Simulation summary

compound	symmetry	case	theory	remark	cell volume per atom [Å3/atom]	experiment
Mg2Ta3O8	C2/m	-	GGA-PBEsol	doubtful: the cell isn't fully relaxed	11.7	-
Sc4NiPt3Cu4Sn4	P-43m	biaxial ε_∥ = +1%, (001) plane	GGA-PBEsol	-	16.3	-
CuSn3O4	P4mm	biaxial ε_∥ = -1%, (001) plane	rev-vdW-DF2	-	16.5	-
Ta6Mo	I4/mmm	biaxial ε_∥ = -4.5%, (110) plane	EAM (force field)	-	16.8	-
WMo2	P-1	-	optPBE-vdW	-	16.0	-
ScTiP2	P4/mmm	-	GGA-PBEsol	-	16.4	-
TiRu2MoN4	P-3m1	-	mBEEF	-	9.9	-
indium metal	Im-3m	-	PET-OMat-S (machine-learned potential)	-	27.7	In (I4/mmm): volume = 26.02 Å³/atom (diffraction)
zinc metasilicate	R32	biaxial ε_∥ = -1.5%, (0001) plane	SevenNet-l3i5 (machine-learned potential)	-	9.0	unstrained ZnSiO3 (C2/c): volume = 11.05 Å³/atom (diffraction)
Zr2Fe2Cu	C2/c	-	r²SCAN	-	15.4	-
Mg2BeCd2HgS6	Pm	-	r²SCAN	-	22.5	-
LiTaS3	Pnma	biaxial ε_∥ = +2%, (010) plane	PET-OMAD-S (machine-learned potential)	-	18.3	-
HfPtS4	P1	at p = 6 GPa	r²SCAN+D3(BJ)	-	18.4	-
Ni6Al5Ge	Cmmm	-	GGA-PBEsol	-	11.8	-
CH2ClI	Pna21	biaxial ε_∥ = +1%, (001) plane	rVV10	-	19.4	unstrained CH2ClI (Pna21): volume = 20.71 Å³/atom (180 K, diffraction)
C4H12I4N2	P-1	-	r²SCAN	-	15.1	volume = 14.74 Å³/atom (295 K, diffraction)
Cu6SnWS8	F-43m	-	r²SCAN	-	19.7	-
ramsdellite titanium(IV) oxide	Pnma	biaxial ε_∥ = +1%, (100) plane	GFN1-xTB (tight binding)	-	10.0	unstrained TiO2 (Pnma): volume = 11.43 Å³/atom (diffraction)
CuCd2GaS4	I-42m	under uniaxial strain of -1% in the [001] direction	r²SCAN	-	21.8	-
MoPt3	Pmmn	-	r²SCAN+SOC	-	15.2	-
Al3As2Se	P-3m1	-	MS-B86bl	-	18.8	-
Ca2PdAu3In2	P3m1	biaxial ε_∥ = -1%, (0001) plane	MACE-MPA-0 (machine-learned potential)	-	22.3	-
FrAg2CuS2	C2/m	-	HSE	-	33.2	-
Cu2SnTe3	Imm2	biaxial ε_∥ = +0.5%, (010) plane	r²SCAN	-	28.9	-